Measurements on SiO2 (amorphous) find an electron mass of 0.5 m_e (film, tunnelling effective mass, thermally grown thin oxide, Fowler-Nordheim tunnelling). SCAN predicts that SiO2 (P6222) (+2% biaxial strain in the (10-10) plane) has an electron effective mass of 0.52 electron masses.
SevenNet-l3i5 (machine-learned potential) predicts that rutile GeO2 (P4_2/mnm) (+1.6% strain applied along the [100] axis) has an energy relative to the unstrained cell of 1.342 meV/atom and a uniaxial stress, positive in tension of 2.776 GPa.
In experiments on PtTe2 (P-3m1), the volume is 24.43 Å³/atom (diffraction). PBE+D3(BJ) predicts that moncheite (PtTe2) has a volume of 24 Å³ per atom.
r2SCAN+rVV10 gives rhombohedral GeGa2Te4 (R-3m) (-1.5% strain applied along the [0001] axis) a density of states within about 0.2 eV of the Fermi level of 0.372 states/eV per atom.
PBEsol predicts that orthorhombic VTaTi2Si4 (Pmmm) (+1.2% strain applied along the [100] axis) has a lattice constant a of 3.525 Å, a lattice constant b of 4.312 Å, a lattice constant c of 7.433 Å, a density of 6.466 g/cm³, a mean distance to the nearest neighbour of 2.541 Å and a shortest distance from Ta to its first shell of neighbours of 2.617 Å.
HSE06 predicts that an isolated sheet of CrSBr has a calculated band gap of 2.0 eV.
PBEsol gives trigonal Sn3CuAu2 (P-3m1) (-1% strain applied along the [1-100] axis) a lattice constant a of 4.241 Å, a lattice constant c of 16.06 Å, a density of 10.72 g/cm³, a mean distance to the nearest neighbour of 2.699 Å, a shortest distance from Sn to its first shell of neighbours of 2.728 Å and a longest distance from Sn to its first shell of neighbours of 2.840 Å.
Measurements on LaKO2 (R-3m) find a volume of 18.49 Å³/atom (diffraction). r2SCAN gives rhombohedral LaKO2 (R-3m) a volume of 19 Å³ per atom.
PBEsol gives Be2MgZn2O5 (Cm) (-1.5% biaxial strain in the (001) plane) a longest distance from Zn to its first shell of neighbours of 1.964 Å and a strain normal to the (001) plane of 2.017 %.
PET-OMat-S (machine-learned potential) gives TiV3Co4Si4 (Pm) (+0.8% uniaxial strain along [100]) an energy relative to the unstrained cell of 0.516 meV/atom and a uniaxial stress, positive in tension of 1.674 GPa.
GFN1-xTB (tight binding) predicts that tetragonal C3Si (P-4m2) (biaxially strained by -2% in the (001) plane) has an energy relative to the unstrained cell of 11.58 meV/atom and a mean in-plane stress, positive in tension of -11.65 GPa.
r2SCAN gives trigonal Zn2HgCdS4 (P3m1) a hole mass (harmonic mean over directions) of 0.425 m_e, a shear modulus (Hill average) of 22.66 GPa, a Young's modulus (Hill average) of 61.01 GPa, an elastic constant C11 of 93.02 GPa and an elastic constant C12 of 50.50 GPa.
r2SCAN gives monoclinic NiCo2HfSi4 (Pm) a volume of 13 Å³ per atom.
MACE-MPA-0 (machine-learned potential) gives monoclinic Ti2WHfO8 (Cm) a bulk modulus of 145 GPa.
PBE+D3(BJ) predicts that CdI2-type HfS2 (biaxially strained by +0.5% in the (0001) plane) has a lowest optical phonon at the zone centre (negative if imaginary) of 155.7 cm⁻¹.
PBE predicts that tetragonal TaLuO4 (P-4m2) (at 6 GPa) (remark: doubtful) has a calculated band gap of 2.4 eV.
SevenNet-l3i5 (machine-learned potential) gives MoFe2Al (I4/mmm) (-4.5% biaxial strain in the (001) plane, other dimensions held) (remark: doubtful) an energy relative to the unstrained cell of 80.48 meV/atom and a mean in-plane stress, positive in tension of -24.39 GPa.
PBEsol gives an isolated sheet of Ge2PBr (in-plane strain: -2.4%, biaxial) an electron affinity of 4.4 eV.
PET-MAD-S 1.6 (machine-learned potential) predicts that hexagonal BiCu (P6_3/mmc) has a lowest optical phonon at the zone centre (negative if imaginary) of 60.26 cm⁻¹.
PBEsol gives NaH (Fm-3m) (-2.4% uniaxial strain along [001]) a static dielectric constant of 9.
LDA gives tetragonal Cd2SSe (P4/mmm) (at 2 GPa) a mean Fermi velocity of 4.066 10⁵ m/s.
PBEsol predicts that tetragonal NbLi2Se2 (P-4m2) has a density of states within about 0.2 eV of the Fermi level of 1.055 states/eV per atom.
HSE06@PBE gives tetragonal LuLaMgO4 (I4mm) (at 12 GPa) a calculated smallest direct gap of 4.751 eV.
PBE predicts that a sheet of SnScSbTe4 (remark: doubtful) has an ionization energy of 5.6 eV.
Experiment gives FeNdO3 (Pnma) a volume of 11.82 Å³/atom (293 K, diffraction). PBEsol gives cubic FeNdO3 (Pm-3m) (remark: not the ground state) a volume of 11 Å³ per atom.
SevenNet-0 (machine-learned potential) gives rhombohedral BiKO2 (R-3m) a shear modulus (Hill average) of 31.01 GPa, a Young's modulus (Hill average) of 78.80 GPa, an elastic constant C11 of 112.8 GPa, an elastic constant C12 of 35.65 GPa, an elastic constant C13 of 31.74 GPa and an elastic constant C33 of 93.81 GPa.
PBE gives LaCuOTe (P4/nmm) a hole mass (harmonic mean over directions) of 0.447 m_e.
PBE+D3(BJ) gives orthorhombic AlInAsSb (Pmm2) a shear modulus (Hill average) of 27.89 GPa, a Young's modulus (Hill average) of 71.40 GPa, a Poisson's ratio (Hill average) of 0.280, a Vickers hardness (empirical estimate) of 4.211 GPa and a longitudinal speed of sound in a polycrystal of 4.323 km/s.
PBE gives tetragonal MnNi4Ge3 (I4/mmm) (remark: doubtful) a formation energy of 0.0 eV per atom.
MACE-MPA-0+D3(BJ) (machine-learned potential) gives orthorhombic WMo3S8 (Imm2) a lowest optical phonon at the zone centre (negative if imaginary) of 22.52 cm⁻¹.
PBE gives tetragonal LuNaO2 (I4_1/amd) (biaxially strained by +2.25% in the (001) plane) a strain normal to the (001) plane of -2.014 %.
Experimentally, unstrained SnTe (rock salt, Fm-3m) has a band gap of 0.18 eV. PBE+SOC gives SnTe (Fm-3m) (on the lattice of GeTe) a calculated band gap of 0.2 eV.